First-principles data

Within PBEsol+DMFT, VWHf2C4 (R-3m) is found to have a maximum long-time d-shell magnetic moment in the paramagnetic phase of 0.167 μ_B, a maximum instantaneous local moment of a d shell of 1.740 μ_B and a mass enhancement factor of 1.107.
In7NSb6 (R3m) was studied in PET-OMat-S (machine-learned potential) (remark: without LO-TO splitting), where its top zone-centre optical mode equals 467 cm⁻¹.
C14H10N2 (P2_1/c) (at 1 GPa) was studied in r2SCAN+D3(BJ), where its lattice parameter along the a axis equals 10.41 Å, its b lattice parameter equals 5.443 Å, its unit-cell edge length c equals 7.824 Å, its volumetric mass density equals 1.562 g cm⁻³, its mean nearest-neighbour distance equals 1.140 Å and its minimum first-shell coordination distance d_min of C equals 1.079 Å. In experiments on C14H10N2 (P21/c), a = 10.756, b = 5.601, c = 8.329 Å (single crystal, 296 K, single-crystal X-ray diffraction, on the paper's own axes).
Within HSE06@PBE, HfLaNO2 (I2_12_12_1) (at 2.5 GPa) is found to have a theoretical band-gap energy of 3.7 eV. In the lab, HfLaNO2 (Pnma) at ambient pressure shows a band gap of 3.35 eV.
Within hybrid DFT (HSE06), CrF6Ga (P-3) is found to have an average volume per atom of 12 A^3/atom.
MgPbSe3Zn (P3m1) was studied in TM (remark: doubtful: the cell isn't fully relaxed), where its hole effective mass mh* harmonically averaged over directions equals 0.291 m_0.
Within PBEsol+DMFT, H6NaRuSc (F-43m) is found to have a maximum long-time d-shell magnetic moment in the paramagnetic phase of 0.024 μ_B and a maximum instantaneous local moment of a d shell of 1.294 μ_B.
Within DFT (PBEsol), LaNiRuAl2 (P4/nmm) is found to have an average volume per atom of 18 A^3/atom.